First-principles data

## LaRhO3 [Cmcm]
HSE06 results
mean atomic volume: 12.2 Å³ per atom
lab value: LaRhO3 (Pnma): volume 12.43 Å³/atom (294 K, diffraction)

## tetragonal WHgBa2O6 [I4/m]
r2SCAN results
mean atomic volume: 15.1 Å³ per atom

## rhombohedral Al13Hf7Sc15C28 [R3]
r2SCAN results
mean atomic volume: 12.3 Å³ per atom

## monoclinic Zn9Ni3Zr [C2/m]
r2SCAN results
mean atomic volume: 13.6 Å³ per atom